With hybrid DFT (HSE06), we obtain for tetragonal InAl2F9 (P4/mmm) a theoretical smallest direct gap of 7.649 eV.
With DFT-PBEsol, we obtain for SnSiSe4 (C2) (+0.5% biaxial strain in the (001) plane) a volume of 30.8 Å³ per atom.
With PET-MAD-S 1.6+D3(BJ) (machine-learned potential), we obtain for SnSiO4 (F-43m) a shear modulus (Hill average) of 23.28 GPa, a Young's modulus (Hill average) of 65.68 GPa, an elastic constant C11 of 137.6 GPa, an elastic constant C12 of 115.3 GPa and an elastic constant C44 of 37.90 GPa.
As measured, MgNb2O6 (Pbcn) has an optical gap of 4.2 eV (single crystal, 15 K, optical absorption edge). Calculations on MgNb2O6 (P42/mnm) with DFT-PBE yield a theoretical band gap of 2.17 eV.